DFT results

RbKLa2Te4 [C2/m, No. 12] / PBE / E_f: -1.5 eV per atom
MnCoSn2 [Fm-3m, No. 225], Pb_Sn center, Pb doping level: 25% / LDA (remark: not the ground state) / DOS near EF (about ±0.4 eV): 1.160 states/eV per atom / spin polarization near the Fermi level: -39.86 % / cell spin magnetic moment: 5.672 Bohr magnetons / largest local spin magnetic moment μ_spin: 2.375 Bohr magnetons
In3Ga2AlN6 [Cm, No. 8] / PET-OMAD-S (machine-learned potential) / longitudinal sound speed in the polycrystalline material: 6.395 km/s / polycrystalline transverse sound velocity: 3.468 km/s / elastic Debye temperature θD: 488.7 K
ZrSnS3Se [P3m1, No. 156], neutral v_Se center, supercell of 24 atoms / PBE+D3(BJ) / mean outward displacement of first-shell atoms from the defect site: 0.052 Å / maximum atomic displacement in the host lattice: 0.056 Å
NbC(110) slab [F-43m, No. 216], film thickness 10.3 Å / revPBE (remark: doubtful: it includes the strain energy of another functional's geometry) / surface energy: 1.8 J/m^2 [measured: NbC (Fm-3m): mean surface energy 2.35 J/m²]
GeSiCSn [R3m, No. 160], -2% biaxial strain in the (0001) plane, indexed on the ordered cell / PBE / lattice parameter a: 3.695 Å / c-axis length: 18.70 Å
TaVP2O10 [Cm] / HSE06 / calculated energy band gap: 3.1 eV
NaCuAs [P63/mmc], (11-20) surface, 6.1 Å film / PBE / avg. NN distance rNN: 2.538 Å / film thickness (nucleus to nucleus): 4.189 Å / minimum interatomic distance: 2.261 Å
Zr3TiRe8 [P3m1, No. 156] / PET-OMat-S (machine-learned potential) / E_f: -0.3 eV per atom
InSb3Se3Te3 [Cm] / r2SCAN+D4 (remark: doubtful: it includes the strain energy of another functional's geometry) / E_f: -0.2 eV per atom
Cd4Se2STe [Pmm2, No. 25] / PET-OMat-S (machine-learned potential) / E_f: -0.6 eV per atom
Fe4Cu2PtNi [Amm2, No. 38] / PBEsol / E_f: 0.0 eV per atom
HfZrO4 [P21/c, No. 14], neutral v_Zr center, supercell of 36 atoms / r2SCAN+rVV10 / cell spin magnetic moment: 3.997 Bohr magnetons / largest local spin magnetic moment μ_spin: 0.516 Bohr magnetons
2H-Au / PBEsol / V/N: 17 Å3/atom [measured: volume 17.77 Å³/atom (diffraction)]
Ga3AsSb2 [P3m1, No. 156], neutral As_Ga center (next to 3 As and 1 Sb), supercell of 24 atoms / optB88-vdW / DOS near EF (about ±0.4 eV): 0.095 states/eV per atom
Ni3Zn2O8 [P63mc, No. 186], neutral Ni_Zn center (6-fold site), supercell of 26 atoms / r²SCAN / mean outward displacement of first-shell atoms from the defect site: -0.057 Å / maximum atomic displacement in the host lattice: 0.076 Å
As4P [Cm, No. 8], neutral v_As center (site 4 of 8), supercell of 30 atoms / PBE / DOS near EF (about ±0.4 eV): 0.261 states/eV per atom
Bi2Sb2Se3Te3 [Cm, No. 8] / PBE+D3(BJ) / lattice parameter a: 19.62 Å / cell parameter along the b axis: 4.204 Å / c-axis length: 7.283 Å / calculated density: 7.137 g/cc / avg. NN distance rNN: 2.933 Å / conventional-cell β: 97.17 degrees
MgZrO3(11-20) slab [R3c, No. 161], film thickness 8.0 Å / PBE / EA: 2.9 eV
BaAlBO3F2 [P-62c, No. 190], neutral v_Ba center, supercell of 48 atoms / r²SCAN / mean outward displacement of first-shell atoms from the defect site: 0.109 Å / maximum atomic displacement in the host lattice: 0.136 Å
Cs3RbBr2I2(10-10) slab [R-3m, No. 166], film thickness 4.5 Å / PBEsol / VBM depth below vacuum: 3.2 eV
Na3Ag2Cl5(100) slab [C2/m, No. 12], film thickness 11.5 Å / PBE / VBM depth below vacuum: 6.8 eV
ScAlN2 [P3m1], (11-20) surface, 5.0 Å film / LDA (remark: doubtful: it includes the strain energy of another functional's geometry) / surface energy: 2.0 J/m^2
MgCd2Te3 [P3m1], Sb substituting for Te (next to 4 Cd), 1 in 12 / LDA (remark: doubtful) / cell spin magnetic moment: 0.405 Bohr magnetons / largest local spin magnetic moment μ_spin: 0.070 Bohr magnetons